Simulation summary

- Ge2PBr, sheet, -1% biaxial strain in its plane: DFT (LDA) min. optical phonon freq. at Γ (imag. as negative) 40.76 cm-1
- ordered Cd0.4Zn0.6S0.6Se0.4 [No. 160], (0001) in-plane biaxial strain of -1.6%: DFT (LDA) harmonic mean of the directional hole effective masses 0.296 m₀, total energy per atom referenced to zero strain 4.832 meV per atom, mean in-plane stress σ∥ (positive = tensile) -2.066 GPa
- LuNbO2 [R-3m]: MACE-MPA-0 (machine-learned potential) VRH shear modulus G 88.57 GPa, E_VRH 232.3 GPa, stiffness matrix element C11 336.2 GPa, stiffness matrix element C12 164.9 GPa, stiffness matrix element C13 143.2 GPa, stiffness matrix element C33 282.8 GPa
- AlAs3Ga2 [No. 44], uniaxial strain ∥ [010]: +3%, transverse dimensions constant: DFT-PBEsol calculated band gap 0.57 eV
- GeO12Si2Sn3 [No. 1]: HSE06@PBE calculated band gap 4.22 eV
- herzenbergite (SSn), (100) in-plane biaxial strain of +2.4%: DFT (r2SCAN) calculated band gap 1.40 eV [observed: unstrained SSn (orthorhombic (GeS-type, Pnma)): band gap = 1.16 eV (single crystal, 20 K, x-polarised optical absorption)]
- AlLaO3 [No. 140]: DFT-PBE lattice parameter a 5.396 angstrom, lattice constant c 7.684 angstrom, mass density 6.350 g/cm³, mean nearest-neighbour (NN) spacing 2.045 angstrom, shortest Al–X distance (X any atom) 1.921 angstrom [observed: AlLaO3 (pseudocubic perovskite, R-3c): density = 6.51 g/cm³ (single crystal, 298 K)]
- TiNbCN [R3m]: DFT-PBE DOS near EF (about ±0.2 eV) 0.339 states/eV per atom, mean Fermi speed 6.372 10⁵ m/s
- Be4CdS4Te [No. 160]: MACE-MPA-0 (machine-learned potential) K0 67 GPa
- fct FePt: DFT-PBE DOS near EF (about ±0.2 eV) 0.669 states/eV per atom, mean Fermi speed 5.058 10⁵ m/s, spin polarization near the Fermi level -41.16 %, maximum local spin moment 2.923 Bohr magnetons [observed: ordered moment = 2.8 μB (for Fe, by neutron diffraction, on a bulk sample)]
- CrO4Ta [No. 65]: DFT-PBE elastic-constant Debye temperature TD 555.5 K
- cubic GaMn3 [No. 225], uniaxial strain ∥ [110]: +4.5%: DFT-PBEsol DOS near EF (about ±0.2 eV) 0.839 states/eV per atom, mean Fermi speed 1.816 10⁵ m/s, maximum local spin moment 2.582 Bohr magnetons, total energy per atom referenced to zero strain 6.993 meV per atom, uniaxial stress (+ tensile, − compressive) 7.605 GPa [observed: unstrained GaMn3 (D0_22, I4/mmm): ordered moment = 3.29 μB (for Mn, 2b site, total magnitude, tilted 21 deg from c-axis, neutron diffraction)]
- CsCu2Cl3 [Cmcm], -0.8% biaxial strain in the (001) plane: DFT-PBEsol atomic volume 25.3 A^3/atom [observed: unstrained CsCu2Cl3 (Cmcm): volume = 26.32 Å³/atom (diffraction)]
- LaNaO6Pb2 [No. 121], in the unit cell of NaLaTi2O6: DFT (r2SCAN) mean nearest-neighbour (NN) spacing 2.060 angstrom, Pb-site bond length averaged over the 6 nearest neighbours 2.010 angstrom
- Ca2Cu [No. 62]: PBE+D3(BJ) DOS near EF (about ±0.4 eV) 0.771 states/eV per atom
- Y3Sc2GaN6 [Cm]: SevenNet-0 (machine-learned potential) VRH shear modulus G 80.74 GPa, E_VRH 208.1 GPa, Poisson's ratio from the Hill-averaged bulk and shear moduli 0.289, aggregate compressional wave velocity VP 7.088 km s⁻¹, S-wave velocity of the polycrystalline material 3.862 km s⁻¹, elastic-constant Debye temperature TD 544.8 K
- AsF5 [I4/m], at 1.5 GPa: PBE+D3(BJ) atomic volume 12.5 A^3/atom [observed: AsF5 (P63/mmc) at ambient pressure: volume = 15.42 Å³/atom (diffraction)]
- ordered Cd0.5Zn0.5Se0.5Te0.5 [No. 156], uniaxial strain ∥ [11-20]: +1.6%: Stillinger-Weber (force field) atomic volume 28.0 A^3/atom
- HfZrNbN3 [P3m1], +1% biaxial strain in the (0001) plane: DFT-PBE DOS near EF (about ±0.2 eV) 0.365 states/eV per atom, total energy per atom referenced to zero strain 3.121 meV per atom, mean in-plane stress σ∥ (positive = tensile) 4.245 GPa
- C2HfSiTa2 [No. 156], +4.5% [0001]/[1-100] shear strain: DFT (LDA) DOS near EF (about ±0.2 eV) 0.419 states/eV per atom
- ordered SrZr0.5Ti0.5O3 [No. 225]: GLLB-SC electron band mass 0.79 m₀
- anatase (O2Ti), (110) in-plane biaxial strain of -1%: PET-OMat-S (machine-learned potential) atomic volume 11.6 A^3/atom [observed: unstrained O2Ti (I41/amd): volume = 12.01 Å³/atom (diffraction)]
- rock-salt PbSe, under biaxial strain of +1.6% in the (110) plane, other dimensions fixed: DFT-PBEsol mean nearest-neighbour (NN) spacing 3.074 angstrom, minimum first-shell coordination distance d_min of Se 3.074 angstrom, d_max from Se to its first coordination shell 3.098 angstrom
- β-N4Si3, initial structure: P63: HSE06@PBE calculated band gap 5.72 eV [observed: N4Si3 (amorphous): band gap = 5.0 eV (298 K)]
- PbTi2SnO6 [P4/mmm], at 6 GPa: hybrid DFT (HSE06) calculated band gap 2.22 eV
- As2Ga3N [No. 156]: MACE-MPA-0 (machine-learned potential) atomic volume 19.5 A^3/atom
- antifluorite Rb2S [No. 225]: GW (G₀W₀@PBE) calculated minimum direct band gap 4.040 eV
- Cu3Ir [No. 139]: PET-OMat-S (machine-learned potential) VRH shear modulus G 52.03 GPa, E_VRH 142.4 GPa, stiffness matrix element C11 212.5 GPa, stiffness matrix element C12 168.1 GPa, stiffness matrix element C13 164.0 GPa, stiffness matrix element C33 208.9 GPa
- L12 Au3Pt [No. 221], uniaxial strain ∥ [111]: +1%: DFT (r2SCAN) total energy per atom referenced to zero strain 0.538 meV per atom, uniaxial stress (+ tensile, − compressive) 0.923 GPa
- CGeO8SiSn [No. 44]: RPBE (remark: doubtful) harmonic mean of the directional hole effective masses 3.146 m₀
- WZ InP: DFT (LDA) K0 71 GPa [observed: InP (F-43m): bulk modulus = 71.1 GPa]
- CoIr3 [No. 65], (001) in-plane biaxial strain of +1.5%: DFT-PBEsol atomic volume 13.6 A^3/atom